DFT results

ScY2AlN4 in P-42m by HSE -> computed direct band gap 1.993 eV
CdPbAs2 in P-4m2 by DFT-LDA (remark: doubtful) -> density of states within about 0.2 eV of the Fermi energy 0.191 states/eV per atom
RhAl3 in P4/mmm by PET-OMat-S (machine-learned potential) -> lowest ω_opt(Γ) (< 0 if imaginary) 63.27 cm^-1
AgAuSSe in R3m by DFT-LDA -> cell volume per atom 22.6 Å³ per atom
CdMnTe2 in I-42d, at 1.5 GPa by GGA-PBEsol -> net magnetic moment μ 1.25 Bohr magnetons per atom
Ba2CrNiO6 in P4/mmm by GGA-PBE -> density of states within about 0.2 eV of the Fermi energy 0.603 states/eV per atom, spin polarization P close to the Fermi level -17.55 %, largest local magnetic moment (spin contribution) 0.733 μB
zinc-blende indium monophosphide, [110]–[001] shear strain: +3.6% by GFN1-xTB (tight binding) (remark: without LO-TO splitting) -> highest Γ-point phonon frequency 336 cm^-1 [measured: unstrained InP (zincblende, F-43m): highest zone-centre phonon = 308.2 cm⁻¹ (4.2 K, quoted from earlier work)]
wolfram in Im-3m by rVV10 -> density of states within about 0.2 eV of the Fermi energy 0.442 states/eV per atom, average vF 7.826 10⁵ m/s
Al4AsSb3 in P-43m by PBE+D3(BJ) -> formation enthalpy -0.14 eV atom⁻¹
VSbO2F2 in C2/c by r²SCAN -> net magnetic moment μ 0.00 Bohr magnetons per atom
NbMoSe2S2 in P3m1, P3m1-type order, 40% pairs of dissimilar atoms by GGA-PBEsol -> density of states within about 0.4 eV of the Fermi energy 0.378 states/eV per atom
SrMg2CO in P3m1, -2.4% biaxial strain in the (10-10) plane, other dimensions held by GGA-PBEsol (remark: without LO-TO splitting) -> highest Γ-point phonon frequency 524 cm^-1
face-centered cubic palladium by rSCAN -> bulk modulus B 189 GPa [measured: bulk modulus = 180.8 GPa (298 K, isothermal)]
zirconium disulphide, two-dimensional crystal, lattice fixed to that of SnS2 by DFT-LDA -> CBM depth below vacuum 5.52 eV
L11 NiCu, (0001) biaxial strain, ε = +2% by WC -> computed E_gap 0.00 eV
YInTe2Cl2, two-dimensional crystal by GGA-PBE (remark: doubtful) -> CBM depth below vacuum 3.88 eV
Pb2SbBr in P4/mmm by PET-MAD-S 1.6 (machine-learned potential) -> arithmetic mean of the Voigt and Reuss shear moduli 6.87 GPa, E_Hill 19.45 GPa, elastic modulus C11 48.25 GPa, elastic modulus C12 43.37 GPa, elastic modulus C13 20.45 GPa, elastic modulus C33 86.29 GPa
HfZr2NbO8 in Pmm2 by PET-OMat-S (machine-learned potential) -> bulk modulus B 167 GPa
NiCu2Al in F-43m by PET-MAD-S 1.6 (machine-learned potential) -> cell volume per atom 11.6 Å³ per atom
InGa5As6 in P31m by GGA-PBEsol -> formation enthalpy -0.28 eV atom⁻¹
SrMgH4 in Cmc21, at 2 GPa by LDA (VWN) -> computed direct band gap 2.853 eV
CdCu in Amm2 by r²SCAN -> density of states within about 0.2 eV of the Fermi energy 0.305 states/eV per atom, average vF 12.81 10⁵ m/s
InSbSe3 in R3m by MACE-MPA-0+D3(BJ) (machine-learned potential) -> lowest ω_opt(Γ) (< 0 if imaginary) 41.93 cm^-1
ZnCdHfGeO6 in R3, (0001) biaxial strain, ε = +1.5% by PET-OMat-S (machine-learned potential) -> energy relative to the unstrained structure 5.559 meV atom⁻¹, mean biaxial stress (tension positive) 5.132 GPa